Simulation summary

1. FeSi-type RuSi in P213: QSGW with the vertex band gap by QSGW with the vertex 0.36 eV, least direct gap by QSGW with the vertex 0.47 eV; vs experimental value: band gap = 0.26 eV (electrical transport)
2. LaBN2 in P-1, (1-10) surface: r²SCAN+rVV10 (remark: about 0.4 eV less on a face of like energy) semilocal electron affinity 1.89 eV, semilocal ionisation energy 4.30 eV
3. Ba12V4O19 in No. 12: DFT-r2SCAN density 5.71 g/cm³, energy above competing phases 16 meV/atom, cohesive energy 5.65 eV/atom, states at Fermi level 0.28 per eV per atom
4. Co2Ir3 in No. 166: DFT-r2SCAN energy of formation 0.0 eV/atom
5. Er2Ni2Al in Immm: DFT-r2SCAN (remark: 4f moments left out) net moment 0.0 μB/atom
6. Zr2Sb in No. 139: DFT-r2SCAN shear modulus 36 GPa, Young's modulus 98 GPa
7. MgSiAsP (010) surface in No. 9, slab: large: the study of adsorption in HSE06+D4 (starting from r²SCAN's structures) adsorption energy of CO by HSE06+D4 -0.61 eV
8. ZrCu4Ag in No. 216: r²SCAN+rVV10 energy of formation -0.2 eV/atom
9. ScZr3 in No. 221: r²SCAN+rVV10 volume 23 Å³/atom
10. HfGeTe4 in No. 36, temperature: 300: Boltzmann equation in PET-MAD, on a structure that the potential relaxed and DFT didn't mean lattice thermal conductivity at 300 K by the Boltzmann equation in a learned potential 2.57 W/(m K), mean lattice thermal conductivity with one isotope of each element at 300 K by the Boltzmann equation in a learned potential 2.61 W/(m K), mean width of the phonons, as a share of their frequency, at 300 K by the Boltzmann equation in a learned potential 1.27 %, share of the lattice thermal conductivity that is tunnelling between modes at 300 K by the Boltzmann equation in a learned potential 1.45 %, share of the heat-carrying phonons' scattering that is by four-phonon collisions at 300 K by the Boltzmann equation in a learned potential 5.3 %, free path beyond which half of the heat is carried at 300 K by the Boltzmann equation in a learned potential 32.5 nm
11. Pr4Rh3Cu in No. 25: r²SCAN+rVV10 (remark: 4f levels left out) calculated band gap 0.0 eV
12. Hf4GaC2 in R-3m, (0001) surface: DFT-r2SCAN adsorption energy of whole H2O in r2SCAN -0.82 eV
13. TlTaS3 in No. 62: r²SCAN+rVV10 density 6.95 g/cm³, energy above competing phases -37 meV/atom, cohesive energy 4.91 eV/atom
14. Cs2CoSiO4 in I-4: r²SCAN+U bulk modulus 71 GPa
15. HfTi4N4 in No. 87: RPBE (remark: −3.04 eV on another face) adsorption energy of N by RPBE -2.49 eV
16. Ge2Te2S in No. 36: r²SCAN+rVV10 volume 26 Å³/atom
17. calcium triflate (CaC2S2O6F6) in No. 148: DFT-HSE06 calculated least direct gap 8.72 eV
18. Hg16Cd16O31Te in No. 8: DFT-r2SCAN energy of formation -0.8 eV/atom
19. diniobium carbide (Nb2C) in No. 227: DFT-r2SCAN energy of formation -0.5 eV/atom; vs experimental value: Nb2C (β): formation enthalpy = -195 kJ/mol, or -0.67359 eV/atom (298.15 K)
20. CaAu3In2 in Pnma, no spin: DFT-r2SCAN density 10.18 g/cm³, cohesive energy 3.33 eV/atom, states at Fermi level 0.351 per eV per atom
21. Mg3Au2Sn in No. 123: DFT-r2SCAN volume 20 Å³/atom
22. ordered Mg0.5Hg0.5Te (110) surface in No. 122, slab: large: the study of adsorption in HSE06 (starting from r²SCAN+rVV10's structures) adsorption energy of CO by HSE06 -0.35 eV
23. Mn2Fe3Al4 in No. 12: DFT-r2SCAN (remark: the magnetic order is undecided) largest atomic moment 3.20 μB, magnetisation 0.00 T, size of the spin polarisation at Fermi level 0.00 %, lead of parallel spins over the best other order -3 meV per magnetic atom
24. CaCd4O5 in P-6m2: DFT-HSE06 calculated least direct gap 1.71 eV
25. Ca2IrSi in No. 38: DFT-r2SCAN density 5.18 g/cm³, energy above competing phases 80 meV/atom, cohesive energy 4.63 eV/atom, states at Fermi level 0.44 per eV per atom
26. Nb10C7 (10-1) surface in No. 12: DFT (LDA) work function 4.1 eV
27. Mg2CdTeSe2 in No. 186: r²SCAN+rVV10 net moment 0.0 μB/atom
28. wurtzstannite copper zinc germanium sulfide: r²SCAN+rVV10 volume 18 Å³/atom
29. Zn2P2S6 in C2/m: HSE06+D3 energy of formation -0.5 eV/atom
30. Co28Al in No. 217: DFT-r2SCAN shear modulus 69 GPa, Young's modulus 187 GPa
31. ZrNbC2 in No. 166: DFT-PBEsol shear modulus 199 GPa, Young's modulus 483 GPa; vs experimental value: Zr0.5Nb0.5C (alloy, Fm-3m): Young's modulus = 451 GPa (before irradiation)
32. Er2GeO5 in No. 15: DFT-HSE06 (remark: 4f levels left out) calculated least direct gap 5.72 eV, calculated band gap with spin-orbit coupling 5.71 eV